Simulation summary

When ordered K0.25Li0.75HSe (P2) is calculated with HSE06, the calculated smallest direct gap is 3.683 eV.
We ran PBEsol on Mg4CdHgS6 (P1) (using the Mg4CdHgSe6 cell parameters) and found that its calculated smallest direct gap is 1.588 eV.
We ran GW (G₀W₀@HSE06) on Na2Se5 (C2/m) (+2.25% shear strain between [001] and [010]) and found that its calculated smallest direct gap is 1.946 eV and its median energy of the optical transitions is 3.817 eV.
When Cd6TiO8 (Fm-3m) (under 4 GPa pressure) is calculated with PBEsol, the calculated smallest direct gap is 0.256 eV.
We ran r²SCAN0 on CaWS4 (P2/c) and found that its calculated smallest direct gap is 2.264 eV.
We ran DD-RSH-CAM on Ga6Al2Se5S3 (P3m1) (+3% biaxial strain in the (0001) plane) and found that its calculated smallest direct gap is 1.976 eV.
We ran HSE06 on BaPb2Te3 (P-3m1) (+1% isotropic strain within the (0001) plane) and found that its calculated smallest direct gap is 1.770 eV and its median energy of the optical transitions is 3.543 eV.
We ran HSE06 on MgTiTe2 (P6_3/mmc) and found that its calculated smallest direct gap is 0.467 eV.
We ran vdW-DF-C09 on ordered Mg0.125Zn0.875O (Cm) (+1.6% (100) biaxial strain, out-of-plane dimension fixed) and found that its calculated smallest direct gap is 1.075 eV.
We ran HSE06 on GaAl2As3 (P3m1) (+3.6% isotropic strain within the (0001) plane) and found that its calculated smallest direct gap is 1.336 eV, its hole mass (harmonic mean over directions) is 0.206 m_e and its mean in-plane stress, positive in tension is 5.525 GPa.
When CdPb4Se5 (I4/mmm) is calculated with HSEsol, the calculated smallest direct gap is 1.004 eV and the hole mass (harmonic mean over directions) is 0.220 m_e.
When ilmenite-type ZnSnO3 (R-3) (uniaxially strained by +1% along [0001], zero transverse strain) is calculated with PBE0@PBE, the calculated smallest direct gap is 4.100 eV. Measurements on unstrained ZnSnO3 (R-3) find an optical gap of 3.7 eV (at an unstated temperature, by optical absorption).
We ran WC on CaPbSeO6 (P312) and found that its calculated smallest direct gap is 1.738 eV.
We ran HSE06 on LaBiO3 (P-3m1) and found that its calculated smallest direct gap is 3.623 eV.
We ran HSE06 on Pb4GeSe2Te3 (I4mm) (using the Pb4SnSe2Te3 cell parameters) and found that its calculated smallest direct gap is 1.149 eV.
We ran r2SCAN on Mg3MoN4 (Pmn2_1) (-0.75% isotropic strain within the (010) plane) and found that its calculated smallest direct gap is 3.506 eV.